Simulation summary

K2HgO2 [I4/mmm] was studied in DFT (PBEsol), where its Voigt–Reuss–Hill shear modulus equals 15.75 GPa, its Hill Young's modulus EH equals 40.63 GPa, its elastic stiffness c11 equals 43.83 GPa, its elastic stiffness c12 equals 17.98 GPa and its elastic stiffness c13 equals 21.41 GPa.

KH [#225] was studied in DFT (PBE), where its Voigt–Reuss–Hill shear modulus equals 10.59 GPa, its Hill Young's modulus EH equals 25.33 GPa, its elastic stiffness c11 equals 28.55 GPa, its elastic stiffness c12 equals 6.51 GPa and its elastic stiffness c44 equals 10.32 GPa.

BeSO4 [I-4] (+1.2% biaxial strain in the (001) plane) was studied in DFT (PBEsol), where its Voigt–Reuss–Hill shear modulus equals 32.32 GPa, its Hill Young's modulus EH equals 71.72 GPa, its elastic stiffness c11 equals 80.24 GPa, its elastic stiffness c12 equals -22.73 GPa and its elastic stiffness c13 equals 23.60 GPa.

rock-salt LiCl [Fm-3m] was studied in DFT (PBEsol), where its Voigt–Reuss–Hill shear modulus equals 23.88 GPa, its Hill Young's modulus EH equals 58.48 GPa, its elastic stiffness c11 equals 64.08 GPa, its elastic stiffness c12 equals 21.02 GPa, its elastic stiffness c44 equals 25.59 GPa and its Hill-averaged Poisson ratio equals 0.224. In the lab, it shows a shear modulus of 19.23 GPa (NaCl structure, polycrystal, 298 K, Voigt-Reuss-Hill average of single-crystal constants, from single-crystal elastic constants), a Young's modulus of 47.97 GPa (NaCl structure, polycrystal, 298 K, Voigt-Reuss-Hill average of single-crystal constants, from single-crystal elastic constants), a C11 of 49.27 GPa (single crystal, 300 K), a C12 of 22.8 GPa (NaCl structure, single crystal, 298 K, adiabatic, ultrasonic), a C44 of 24.95 GPa (single crystal, 295 K) and a Poisson's ratio of 0.245 (298 K).

Within PET-OMAD-S (machine-learned potential), Mg4Ag4BiSb3 [#215] is found to have a Voigt–Reuss–Hill shear modulus of 15.22 GPa, a Hill Young's modulus EH of 42.10 GPa, a highest Gamma-point phonon wavenumber of the calculated cell of 194.0 cm⁻¹, a mixing energy relative to MgAgSb and MgAgBi in the F-43m structure of 2.982 meV/atom, a Hill-averaged Poisson ratio of 0.383 and a vL (polycrystal) of 3.479 km/s.

Within DFT (PBEsol), ordered InP0.5As0.5 [#115] is found to have a Voigt–Reuss–Hill shear modulus of 28.73 GPa, a Hill Young's modulus EH of 74.48 GPa, an elastic stiffness c11 of 105.6 GPa, an elastic stiffness c12 of 28.92 GPa, an elastic stiffness c13 of 48.29 GPa and an elastic stiffness c33 of 85.59 GPa.

RbYS2 [R-3m] was studied in DFT-LDA, where its Voigt–Reuss–Hill shear modulus equals 31.51 GPa, its Hill Young's modulus EH equals 78.66 GPa, its elastic stiffness c11 equals 97.67 GPa, its elastic stiffness c12 equals 27.31 GPa and its elastic stiffness c13 equals 31.51 GPa.

ordered SrTe0.75Se0.25 [#221] was studied in DFT (PBEsol), where its Voigt–Reuss–Hill shear modulus equals 23.15 GPa, its Hill Young's modulus EH equals 57.59 GPa, its highest Gamma-point phonon wavenumber of the calculated cell equals 140.7 cm⁻¹, its mixing energy relative to SrSe and SrTe in the Fm-3m structure equals 28.02 meV/atom, its Hill-averaged Poisson ratio equals 0.244 and its vL (polycrystal) equals 3.751 km/s.